Simulation summary

At the r2SCAN level, weberite-type O₇TaY₃ (C222₁) shows an average volume per atom of 13.3 Å3/atom. In the lab, O7TaY3 (C2221) shows a volume of 13.17 Å³/atom (diffraction).

According to r²SCAN+rVV10, AlIn₃N₄ (I4̄2m) has an average volume per atom of 14.0 Å3/atom.

At the HSE06 level, Ga₃InN₄ (I4̄2m) shows an average volume per atom of 12.3 Å3/atom.

According to r2SCAN, Cr3MoO6 (R3) has an average volume per atom of 10.1 Å3/atom.

At the r²SCAN+rVV10 level, Bi₃CuSn₂ (Imm2) shows an average volume per atom of 34.2 Å3/atom.

According to PBEsol, BiHfTaMoS6 (P63/m) has an average volume per atom of 20.2 Å3/atom.

At the r2SCAN level, LuNi₂O₄ (Fd3̄m) shows an average volume per atom of 11.2 Å3/atom.

According to r²SCAN+U, O₉Ta₂V₄ (Pbcn) has an average volume per atom of 11.2 Å3/atom.

According to r2SCAN, BaBeGe (P6₃/mmc) has an average volume per atom of 24.9 Å3/atom.

At the r2SCAN level, B₃LuO₆ (Cc) shows an average volume per atom of 10.8 Å3/atom.

At the r2SCAN level, La₂LiO₆V (P2₁/c) shows an average volume per atom of 11.7 Å3/atom.

According to PBEsol, TiRuSi (P-62m) has an average volume per atom of 14.0 Å3/atom. Experimentally, TiRuSi (Ima2) has a volume of 14.16 Å³/atom (diffraction).